Simulation summary

LuCoC₂ (#38) by r²SCANh → cell volume per atom 11.2 Å^3/atom
chalcopyrite CdSnP2 (I-42d) by BLYP → cell volume per atom 27.9 Å^3/atom
ZrCl4 (P2/c) by HSE06+D3 → cell volume per atom 26.9 Å^3/atom; vs lab value: volume = 27.82 Å³/atom (diffraction)
Pb₂NbO₂(SeO₃)₂Cl (#4) by PBE → cell volume per atom 17.7 Å^3/atom; vs lab value: volume = 16.40 Å³/atom (293 K, diffraction)
full-Heusler Ru₂TiSi by r²SCAN+D4 → cell volume per atom 13.2 Å^3/atom
FeBr₂ (#164) by r²SCAN0 → cell volume per atom 26.9 Å^3/atom; vs lab value: volume = 25.63 Å³/atom (293 K, diffraction)
Heusler Pd₂ZrAl (#225) by LAK → cell volume per atom 17.3 Å^3/atom
orthorhombic CoP by PBE0 → cell volume per atom 11.1 Å^3/atom; vs lab value: volume = 11.66 Å³/atom (diffraction)
CsTmCdTe₃ (#63) by MS2 → cell volume per atom 37.0 Å^3/atom; vs lab value: volume = 36.54 Å³/atom (293 K, diffraction)
K3SbS4 (Cmc21) by PBE → cell volume per atom 30.8 Å^3/atom; vs lab value: volume = 29.12 Å³/atom (diffraction)
ReCl₃ (#166) by B3LYP (remark: it relaxed far from the starting structure) → cell volume per atom 47.6 Å^3/atom; vs lab value: volume = 26.13 Å³/atom (diffraction)
argyrodite-type Ag₇AsS₆ by r2SCAN → cell volume per atom 20.7 Å^3/atom; vs lab value: volume = 20.52 Å³/atom (diffraction)